## HfSe2 in P-3m1, interstitial N
the study of a defect (r2SCAN+rVV10, against HSE06's band edges) results
defect's formation energy in mid-gap, under the growth that favours it: 1.72 eV
interstitial's formation energy in mid-gap, from its element: 0.69 eV

## trigonal Cu2GdNaP2(0001) surface in P-3m1, slab: large
the study of adsorption in HSE06 (starting from r2SCAN's structures) results
adsorption energy of S by HSE06: -0.44 eV

## LiTl3O2 in C2/m
r2SCAN, over all directions results
mean electron mass: 0.42 electron masses

## tetragonal TiHf2N3(001) surface in I4/mmm
r2SCAN results
surface energy: 1.28 J/m²

## cubic Zr4CuS8 in F-43m, neutral S vacancy (VS)
r2SCAN results
change of the net moment by a vacancy: 0.00 μB

## monoclinic FeMn4Ge in C2/m
r2SCAN results
mean surface energy of the equilibrium shape: 1.607 J/m²
flatness of the equilibrium shape: 1.09
elongation of the equilibrium shape: 1.07
formation energy of a 5 nm particle: 0.089 eV per atom

## monoclinic Bi6TiO16P2 in C2
r2SCAN+rVV10 results
bulk modulus: 74 GPa

## Na2CdSe2 in Ibam
HSE06 results
computed least direct gap: 2.21 eV
computed band gap with spin-orbit coupling: 2.12 eV

## tetragonal Bi5La9O5 in P4/n
r2SCAN+rVV10 results
bulk modulus: 69 GPa

## tetragonal BeCu2GeTe4 in I-42m
r2SCAN+rVV10 results
shear modulus: 29 GPa
Young's modulus: 75 GPa

## D022-Ga3Ti in I4/mmm
PBEsol results
bulk modulus: 113 GPa

## Cu3Mg2SbO6 in R-3c
HSE06 results
energy of formation: -1.61 eV per atom

## Hf3Sn in I4/mmm
BEEF-vdW results
net moment: 0.00 μB per atom

## hexagonal GdInO3 (gadolinium indate) in P63cm, ion: O, by: vacancy, charge: 0, directions: 3
r2SCAN (on a learned potential's structures, which DFT didn't relax again where its forces were small, with any size correction from that potential's own relaxations) results
remark: here with no correction for the supercell's size
migration barrier for O by vacancies in a neutral cell in all three directions: 2.47 eV

## orthorhombic PdLa2O4 in Cmce
r2SCAN results
volume: 15.1 Å³ per atom
expt.: PdLa2O4 (I4/mmm): volume 14.82 Å³/atom (diffraction)

## SrSn3Se4 in Pm, (110) surface
r2SCAN results
surface energy: 0.32 J/m²

## Pt8Al in I4/mmm, interstitial B
r2SCAN results
binding energy of one added B atom: 0.13 eV
volume that one added B atom takes up: 10.1 Å³
change of the cell's net moment with one B atom added: 0.00 μB

## monoclinic BeZnGe2N4 in Pc, temperature: 300
Boltzmann equation in PET-MAD, on a structure that the potential relaxed and DFT didn't results
share of the lattice thermal conductivity that is tunnelling between modes at 300 K by the Boltzmann equation in a learned potential: 0.34 %
share of the heat-carrying phonons' scattering that is by four-phonon collisions at 300 K by the Boltzmann equation in a learned potential: 2.0 %
free path beyond which half of the heat is carried at 300 K by the Boltzmann equation in a learned potential: 247.3 nm
lattice thermal conductivity along a at 300 K by the Boltzmann equation in a learned potential: 44.57 W/(m K)
lattice thermal conductivity along b at 300 K by the Boltzmann equation in a learned potential: 44.09 W/(m K)
lattice thermal conductivity along c at 300 K by the Boltzmann equation in a learned potential: 42.75 W/(m K)

## Nb6OsAl in Pm-3
r2SCAN results
density: 9.37 g/cm³
energy above competing phases: -13 meV/atom
cohesive energy: 6.59 eV/atom
states at Fermi level: 0.71 per eV per atom

## rhombohedral antimony selenide
the study of doping limits (r2SCAN+rVV10, against HSE06's band edges) results
n-type doping limit below the conduction-band bottom: 0.06 eV
p-type doping limit above the valence-band top: -0.47 eV
lower doping limit: -0.47 eV

## orthorhombic In2MgCu2S5 in C2221
HSE06 results
computed least direct gap: 1.57 eV
computed band gap with spin-orbit coupling: 1.56 eV

## monoclinic NaAlW2O8 (sodium aluminum tungstate) in C2/c
r2SCAN+U results
energy of formation: -2.46 eV per atom

## Rh2Zn2B in Cmcm, (021) surface
r2SCAN results
surface energy: 1.50 J/m²

## rhombohedral AgCSeO3F3 in R-3
r2SCAN+rVV10 results
energy of formation: -1.00 eV per atom

## CsCl-type CdLu(110) surface
r2SCAN results
work function: 3.88 eV

## Mg4TeSe3 in P-43m
r2SCAN results
electronic permittivity by r2SCAN: 4.46

## monoclinic Hf8C2O in C2/m
r2SCAN results
bulk modulus: 154 GPa

## rhombohedral TiMgN2 in R-3m
r2SCAN results
density-of-states mass of the electrons: 1.30 mₑ
density-of-states mass of the holes: 1.00 mₑ
electrons' least distance to the next band, among the states near their edge: 2.33 eV
electron mass in the lightest direction: 0.45 mₑ
electron mass in the heaviest direction: 0.59 mₑ
distance from the electrons' edge to the other spin's: 0.00 eV

## rhombohedral MoTiC2 in R-3m, dilute P dopant
r2SCAN results
heat of solution of P on C's site: 0.69 eV
heat of solution of P on C's site at saturation: 2.04 eV
change of volume by one atom of P on C's site: 11.4 Å³

## IrAsSe in P213
HSE06 results
computed least direct gap: 2.53 eV

## cubic GaPdMgLi in F-43m
r2SCAN+rVV10 results
bulk modulus: 88 GPa

## cubic CaB6 (calcium hexaboride) in Pm-3m, (110) surface
r2SCAN results
surface energy: 2.31 J/m²